How well do first-principles methods describe L21 Au2ZrIn?

Volume: calculated: SevenNet-l3i5 (machine-learned potential) 19.97 Å³/atom; DFT-PBEsol 18.95 Å³/atom; SCAN 19.05 Å³/atom; DFT-r2SCAN 19.39 Å³/atom; DFT-PBE 19.82 Å³/atom; PET-OMAD-S (machine-learned potential) 18.92 Å³/atom; WC 19.04 Å³/atom; DFT-HSE06 19.34 Å³/atom; r²SCAN+rVV10 19.14 Å³/atom; DFT (LDA) 18.43 Å³/atom; AM05 18.9 Å³/atom; HISS 19.22 Å³/atom; vdW-DF2 21.81 Å³/atom | expt.: 19.05 Å³/atom (diffraction)
Lattice constant a: calculated: DFT-r2SCAN 6.77 Å; DFT-PBEsol 6.717 Å | expt.: 6.73 Å (diffraction)